| formula | space group | system | observed | theory | remark | result |
|---|---|---|---|---|---|---|
| In3GaN4 | I-42m | +2% biaxial strain in the (001) plane | - | HSE | - | theoretical bandgap 0.8 eV |
| tetragonal Zn$_2$AuBaSi | I4mm | - | - | GGA-PBEsol | without LO-TO splitting | highest optical phonon frequency at Γ 263 cm-1 |
| rhombohedral Cd$_3$GeI$_8$ | R$\bar{3}$m | +1% biaxial strain parallel to (0001) | - | vdW-DF-cx | - | lowest zone-center optical phonon frequency (negative if imaginary) 33.78 cm-1 |
| PtTe | R-3m | +0.8% biaxial strain in the (0001) plane | PtTe (R-3m): highest zone-centre phonon = 185.1 cm⁻¹ (film, Raman) | optB88-vdW | without LO-TO splitting | highest optical phonon frequency at Γ 163 cm-1 |
| KICl | Cm | - | - | HSE | - | conduction-band effective mass 1.10 m_e |
| orthorhombic Al$_2$In$_2$NP$_3$ | Pmm2 | +1.5% [010] uniaxial strain | - | HSE | - | unit cell dimension a 3.884 Å; unit-cell parameter b 7.777 Å; cell length c 5.300 Å; crystallographic density D$_x$ 4.051 g/cm3; average nearest-neighbor distance 2.215 Å; min. P–1NN distance 2.360 Å |
| hexagonal CuSrGe | P6$_3$/mmc | (11$\bar{2}$0) plane strained biaxially by +1.6%, remaining dimensions unchanged | - | r²SCAN | without LO-TO splitting | highest optical phonon frequency at Γ 214 cm-1 |
| orthorhombic Si$_4$GeSn$_3$ | Pmm2 | external pressure of 0.5 GPa | - | GGA-PBEsol | - | electronic DOS in a window of about ±0.2 eV centered on the Fermi energy 0.050 states/eV per atom |
| tetragonal AlIn$_2$Sc | P4/mmm | in the unit cell of YIn$_2$Al | - | optB88-vdW | without LO-TO splitting | highest optical phonon frequency at Γ 170 cm-1 |
| La4CuIn3 | Pmm2 | +1% uniaxial strain along [010] | - | PET-OMat-S (machine-learned potential) | - | atomic volume 31 Å3/atom |
| orthorhombic VMgLiO$_4$ | Cmcm | - | - | GGA-PBEsol | without LO-TO splitting | highest optical phonon frequency at Γ 910 cm-1 |
| MgZrPd2 | I4/mmm | - | - | HSE | - | electronic DOS in a window of about ±0.4 eV centered on the Fermi energy 0.526 states/eV per atom |